Simulation summary

| formula | space group | case | observed | method | remark | result |
|---|---|---|---|---|---|---|
| A15 Mo3Sn | Pm-3n, #223 | bismuth substituting for tin, sublattice concentration 1/8 | - | DFT (PBEsol) | - | DOS within ~0.4 eV of EF 0.587 states/eV per atom |
| orthorhombic Au2AgIn2 intermetallic | Pmmn, #59 | - | - | WC | - | DOS within ~0.2 eV of EF 0.321 states/eV per atom |
| CdVO3 | Pnma | - | volume 13.39 Å³/atom (diffraction) | r²SCAN+D3(BJ) | - | volume per atom 13.2 Å³ per atom |
| Ca2MgZn3 | P63/mmc | neutral Ca vacancy, 36-atom cell, from the pure elements | - | DFT (LDA) | doubtful: it includes the strain energy of another functional's geometry | E_form 1.42 eV |
| orthorhombic Sc3Rh intermetallic | Pnma, #62 | lutetium substituting for scandium (12-fold site), sublattice concentration 1/24 | - | hybrid DFT (HSE06) | - | DOS within ~0.4 eV of EF 0.609 states/eV per atom |
| BaYCuSe3 | P21/m | (010) surface, 6.1 Å film | - | DFT (r2SCAN) | - | surface formation energy 0.78 J m⁻² |
| rhombohedral Sr3Rh2Zn intermetallic | R-3c, #167 | neutral native strontium interstitial, 24-atom cell, chemical potentials of the pure elements | - | r²SCAN+SOC | doubtful: it includes the strain energy of another functional's geometry | E_form 1.63 eV |
| tetragonal CoPd8 intermetallic | I4/mmm, #139 | - | - | DFT (PBEsol) | - | DOS within ~0.4 eV of EF 1.373 states/eV per atom; near-EF spin polarization -37.16 %; highest spin moment of any atom 2.201 μ_B |